[r2SCAN] trigonal Cs₃KCd₂F₉ (P3̄m1, No. 164): average volume per atom = 19.2 Å³ per atom
[r²SCAN+U] monoclinic Mn₆O₁₁F (Cm, No. 8): average volume per atom = 9.5 Å³ per atom
[r²SCAN+rVV10] orthorhombic KPbBi (Imm2, No. 44): average volume per atom = 35.6 Å³ per atom
[r²SCAN+rVV10] trigonal CeAcUS₆ (P3̄1c, No. 163): average volume per atom = 28.6 Å³ per atom
[r2SCAN] rhombohedral Y₈P₃OS₄ (R3̄m, No. 166): average volume per atom = 20.9 Å³ per atom
[r²SCAN+U] orthorhombic FrNiFeF₆ (Imma, No. 74): average volume per atom = 15.7 Å³ per atom
[r2SCAN] trigonal BiZrTaO₆ (P3̄1c, No. 163): average volume per atom = 13.8 Å³ per atom
[r2SCAN] hexagonal LaY₂Cu₆ (P6/mmm, No. 191): average volume per atom = 18.9 Å³ per atom
[r²SCAN+rVV10] RbLa2AgS4 (Cmcm): average volume per atom = 27.2 Å³ per atom
[r2SCAN] BaLa2Ti3O10 (Cmcm): average volume per atom = 13.3 Å³ per atom
[r2SCAN] tetragonal YAgAu (P4/nmm, No. 129): average volume per atom = 21.2 Å³ per atom
[r²SCAN+rVV10] tetragonal Zn₂AlTe₄ (P4̄2m, No. 111): average volume per atom = 29.7 Å³ per atom
[r2SCAN] orthorhombic Na₅CaH₇ (Cmcm, No. 63): average volume per atom = 13.6 Å³ per atom
[r²SCAN+U] monoclinic FrMnP₄O₁₂ (P2₁, No. 4): average volume per atom = 14.7 Å³ per atom
[r2SCAN] rhombohedral CaGeO₃ (R3̄, No. 148): average volume per atom = 11.6 Å³ per atom [expt.: CaGeO3 (Pnma): volume 10.32 Å³/atom (diffraction)]
[r2SCAN] hexagonal Hf₄CuC₃ (P6₃/mmc, No. 194): average volume per atom = 13.9 Å³ per atom
[r2SCAN] rhombohedral Ti₂W₅ (R3̄m, No. 166): average volume per atom = 15.8 Å³ per atom
[r2SCAN] rhombohedral Ca₈LaPd₆ (R3̄, No. 148): average volume per atom = 26.4 Å³ per atom
[r²SCAN+U] triclinic Cu₂NiV₃(PO₄)₆ (P1, No. 1): average volume per atom = 11.8 Å³ per atom
[r2SCAN] tetragonal Ca₂Pd₃CuGe₄ (P4̄m2, No. 115): average volume per atom = 18.5 Å³ per atom
[r²SCAN+rVV10] orthorhombic TlAgUTe₃ (Cmcm, No. 63): average volume per atom = 31.6 Å³ per atom
[r2SCAN] orthorhombic GdThAu₂ (Pmn2₁, No. 31): average volume per atom = 25.4 Å³ per atom
[r²SCAN+U] rhombohedral NaSr₃UO₆ (R3̄c, No. 167): average volume per atom = 16.0 Å³ per atom
[r²SCAN+rVV10] monoclinic RbHg₃Br₇ (C2/m, No. 12): average volume per atom = 31.7 Å³ per atom
[r²SCAN+U] Ba2FeMoO6 (Immm): average volume per atom = 13.5 Å³ per atom [expt.: Ba2FeMoO6 (Fm-3m): volume 13.13 Å³/atom (diffraction)]
[r2SCAN] cubic Sc₂Pd₆B (Fm3̄m, No. 225): average volume per atom = 15.0 Å³ per atom
[r²SCAN+rVV10] monoclinic C₁₂H₁₃Cl₃O (P2₁, No. 4): average volume per atom = 10.5 Å³ per atom
[r²SCAN+rVV10] hexagonal YTe (P6̄m2, No. 187): average volume per atom = 29.3 Å³ per atom [expt.: YTe (Fm-3m): volume 28.30 Å³/atom (diffraction)]
[r2SCAN] monoclinic Na₃PtO₄ (P2/c, No. 13): average volume per atom = 11.6 Å³ per atom
[r²SCAN+U] triclinic Fe₂B₂O₅ (P1, No. 1): average volume per atom = 10.5 Å³ per atom
[r²SCAN+rVV10] Tl3SeBr (C2/m): average volume per atom = 32.7 Å³ per atom
[r2SCAN] tetragonal Pd₁₂PtSb₃ (P4/mmm, No. 123): average volume per atom = 15.9 Å³ per atom